Calculated properties

When a 2D form of Bi₂MnS₄ is calculated with WC, the highest spin moment of any atom is 4.225 Bohr magnetons.
When CaMn₂S₃ (P3̄m1) is calculated with PET-OMat-S (machine-learned potential) (remark: without LO-TO splitting), the maximum zone-center phonon frequency (no LO-TO splitting) is 302 cm^-1.
We ran GGA-PBEsol on a 2D form of indium monoselenide (InSe) (+2.4% uniaxial strain in its plane, at right angles to a shortest lattice vector) and found that its calculated bandgap is 1.2 eV.
We ran HSE06@PBE on hafnium disulfide (HfS₂) (P4₂/nmc) and found that its calculated bandgap is 1.6 eV. Experiment gives HfS2 (P-3m1) a band gap of 2.06 eV (20 K, transmittance and thermoreflectance).
When a 2D form of Se₂SnTe₂Zr is calculated with GGA-PBE, the avg. NN distance r_NN is 2.770 Å, the geometric thickness (center to center of the outermost atoms) is 3.449 Å, the lattice constant a is 3.893 Å, the b-axis lattice constant is 7.041 Å and the mean bond length between the Sn site and its 6 nearest neighbours is 2.908 Å.
When hexagonal close-packed titanium (+1.5% uniaxial strain along [0001]) is calculated with GGA-PBE (remark: without LO-TO splitting), the maximum zone-center phonon frequency (no LO-TO splitting) is 171 cm^-1.
When BaGaGeH (P3m1) is calculated with r²SCAN, the C33 is 68.75 GPa, the C44 is 40.31 GPa, the Poisson's ratio (Voigt–Reuss–Hill average) is 0.187, the longitudinal wave velocity of the polycrystalline aggregate is 4.310 km/s, the speed of sound (shear waves, polycrystal) is 2.675 km/s and the Debye temperature (elastic) is 315.9 K.
We ran GGA-PBEsol on Ru₂Si₃WZr₃ (Amm2) and found that its average volume per atom is 16 Å^3/atom.